First-principles data

MACE-MPA-0 (machine-learned potential) run on monoclinic TaNb2VC2 (Cm, #8), +1.2% [100] uniaxial strain finished: volume = 13.3 Å^3/atom
GFN1-xTB (tight binding) run on trigonal Mo2SSe3 (P-3m1, #164), (0001)-plane biaxial strain: +0.75% (remark: doubtful: it relaxed to a cell whose proportions differ from the given one's by over 8%) finished: harmonic mean of the directional hole effective masses = 1.096 m0, strain energy per atom = 1.110 meV per atom, ⟨σ_∥⟩ (tension positive) = 1.179 GPa
PET-OMat-S (machine-learned potential) run on monoclinic Ga4Al2P3Sb3 (Pm, #6) finished: formation energy per atom = -0.24 eV/atom
GW (G0W0 from PBE) run on cubic strontium titanate (Pm-3m, #221), -3% [111] uniaxial strain finished: theoretical energy gap = 3.25 eV [observed: unstrained SrTiO3 (cubic perovskite, Pm-3m): band gap 3.2 eV]
SCAN run on orthorhombic Y2AlSi2 (Immm, #71), (001)-plane biaxial strain: +1.5% finished: DOS within ~0.2 eV of E_F = 0.456 states/eV per atom
DFT (PBE) run on orthorhombic Ga7P6As (Imm2, #44), -2% [100] uniaxial strain finished: volume = 21.0 Å^3/atom
PBE+D3(BJ) run on hexagonal WSSe (P-6m2, #187), (0001)-plane biaxial strain: +1% finished: strain component in the direction normal to (0001) = -0.346 %
EAM (force field) run on β-zirconium finished: volume = 22.9 Å^3/atom [observed: volume 23.72 Å³/atom (diffraction)]